chalcopyrite ZnSnAs2 (I-42d), (116) surface; DFT (r2SCAN); surface energy 0.74 J/m²
CuTaS3 (Pnma); r2SCAN+rVV10; volume 19.4 Å³ per atom; vs expt.: volume 19.80 Å³/atom (diffraction)
orthorhombic ScBC (Cmcm); DFT (r2SCAN); volume 10.8 Å³ per atom
L12 InPt3(221); DFT (r2SCAN); work function 4.78 eV
MgGa2S4 (I-4); r2SCAN+rVV10; formation energy -1.08 eV per atom
orthorhombic sodium titanium fluoride NaTiF4 (Pbcn); r2SCAN+U+rVV10; magnetic moment 0.00 μB per atom
C2F6 (C2/m); r2SCAN+D4; formation energy -1.82 eV per atom
tetragonal strontium sulfide SrS2(111) (I4/mcm); r2SCAN+rVV10; surface energy 0.84 J/m²